DFT results

When Cd3In2GeO8 in Cm (-1.5% biaxial strain parallel to (001), zero out-of-plane strain) is calculated with GGA-PBEsol (remark: doubtful), the E_strain is 6.373 meV/atom.

We ran GGA-PBEsol on K4CdP2 in R-3m (+1.6% strain applied along the [11-20] axis) and found that its atomic volume is 35.4 Å³ per atom.

When MnFeP2 in Pmn21 is calculated with PET-OMat-S (machine-learned potential), the atomic volume is 11.5 Å³ per atom.

We ran MACE-MPA-0 (machine-learned potential) on InGe2TaO6 in Fm-3m and found that its minimum optical phonon frequency ω_min at the Γ point (imaginary modes negative) is -248.3 cm⁻¹.

We ran LDA on SnPbSeTe in P21/m (-1.2% (100) biaxial strain) and found that its mean in-plane normal stress in the tension-positive convention is -1.287 GPa.

We ran GGA-PBEsol on Hf4ZrN5 in R-3m (at a pressure of 3 GPa) and found that its lattice constant a is 3.173 Å, its c-axis lattice parameter is 38.89 Å, its ρ_calc is 12.86 g cm⁻³, its mean nearest-neighbour (NN) spacing is 2.233 Å, its minimum distance from Zr to its nearest neighbors is 2.281 Å and its longest Zr bond length in the first coordination shell is 2.281 Å.

When Ca5Ni2Sb in I4/mcm is calculated with GGA-PBE, the largest local magnetic moment (spin contribution) is 0.000 μB.

We ran r²SCAN on Sc3Al in P63/mmc and found that its lattice constant a is 6.313 Å, its c-axis lattice parameter is 5.042 Å, its ρ_calc is 3.089 g cm⁻³ and its mean nearest-neighbour (NN) spacing is 3.062 Å.

We ran GGA-PBEsol on Ti2MoVSi4 in Pmm2 and found that its average DOS within approximately ±0.2 eV of the Fermi level is 0.593 states/eV per atom.

Experimentally, NaFeO2 (β, Pna21) has an ordered moment of 4.2 μB (for Fe, 290 K). When sodium ferrite in C2/m is calculated with GGA-PBEsol, the largest local magnetic moment (spin contribution) is 3.592 μB.

Experiment gives unstrained VB2 (P6/mmm) a Young's modulus of 510 GPa. When vanadium diboride in P6/mmm (using the TaB2 cell parameters) is calculated with GGA-PBE, the average DOS within approximately ±0.2 eV of the Fermi level is 0.625 states/eV per atom, the average Fermi velocity is 3.626 10⁵ m/s, the Hill shear modulus is 139.2 GPa, the polycrystalline Young's modulus (Hill) is 313.0 GPa, the C11 is 434.9 GPa and the C12 is 38.74 GPa.

We ran GGA-PBEsol on MnCoS in F-43m (at a pressure of 3 GPa) and found that its average DOS within approximately ±0.2 eV of the Fermi level is 0.599 states/eV per atom, its average Fermi velocity is 2.561 10⁵ m/s, its spin polarization around the Fermi energy is 99.82 % and its largest local magnetic moment (spin contribution) is 3.096 μB.

Experimentally, unstrained ZnO (P63mc) has a highest zone-centre phonon of 551.7 cm⁻¹ (single crystal, 10 K, inelastic neutron scattering). When zinc-blende ZnO ([001], [110] shear strain component = +3.6%) is calculated with MACE-MPA-0 (machine-learned potential) (remark: without LO-TO splitting), the highest Γ-point phonon frequency is 357 cm⁻¹.

When Ta10Ge3Si3 in Fmm2 (+3% uniaxial strain along [001], other dimensions held) is calculated with PET-OMat-S (machine-learned potential), the E_strain is 16.26 meV/atom and the σ_uniaxial (tensile > 0) is 10.19 GPa.

We ran PBE+D3(BJ) on W2Mo2Se7Te in Pm and found that its harmonic mean of the directional hole effective masses is 0.966 m0.

We ran PBE+D3(BJ) on VSeClBr in Imm2 (on the lattice of VSClBr) and found that its average DOS within approximately ±0.2 eV of the Fermi level is 0.633 states/eV per atom, its average Fermi velocity is 1.534 10⁵ m/s, its spin polarization around the Fermi energy is 93.03 % and its largest local magnetic moment (spin contribution) is 1.252 μB.

We ran GGA-PBEsol on Ta6AuCu in Pm-3 and found that its atomic volume is 16.9 Å³ per atom.

In experiments on FeSi (P213), the shear modulus is 116.5 GPa (ultrasonic interferometry with synchrotron X-rays) and the Young's modulus is 310 GPa. We ran SevenNet-l3i5 (machine-learned potential) on iron monosilicide in Pm-3m and found that its Hill shear modulus is 49.73 GPa, its polycrystalline Young's modulus (Hill) is 139.1 GPa and its energy relative to the P213 phase is 63.48 meV/atom.

When ScBN2 in P3m1 (on the lattice of InBN2) is calculated with LAK, the harmonic mean of the directional hole effective masses is 0.979 m0.

We ran MACE-MPA-0 (machine-learned potential) on Au4OS in P-43m and found that its C11 is 70.03 GPa, its C12 is 65.79 GPa and its C44 is -1.12 GPa.

We ran GGA-PBEsol on HfZrN2 in P-3m1 (using the HfMoN2 cell parameters) and found that its average DOS within approximately ±0.2 eV of the Fermi level is 0.438 states/eV per atom and its average Fermi velocity is 5.137 10⁵ m/s.

We ran r²SCAN on C15 CaPd2 in Fd-3m (at 6 GPa) and found that its atomic volume is 17.9 Å³ per atom.

When SnSi11 in R3 is calculated with r²SCAN, the harmonic mean of the directional hole effective masses is 0.247 m0, the Hill shear modulus is 62.33 GPa, the polycrystalline Young's modulus (Hill) is 151.9 GPa, the C11 is 183.1 GPa and the C12 is 49.77 GPa.

Measurements on BiFeO3 (R3c) find an ordered moment of 3.9 μB (for Fe, give or take 0.2, including the spin that spreads onto neighbouring oxygen, at 5 K, by inelastic neutron scattering, on a single crystal). When rhombohedral BFO in R3c (-4.5% (0001) biaxial strain) is calculated with GGA-PBE (remark: not the ground state), the average DOS within approximately ±0.2 eV of the Fermi level is 0.573 states/eV per atom, the spin polarization around the Fermi energy is -62.57 %, the largest local magnetic moment (spin contribution) is 2.873 μB and the mean in-plane normal stress in the tension-positive convention is -11.22 GPa.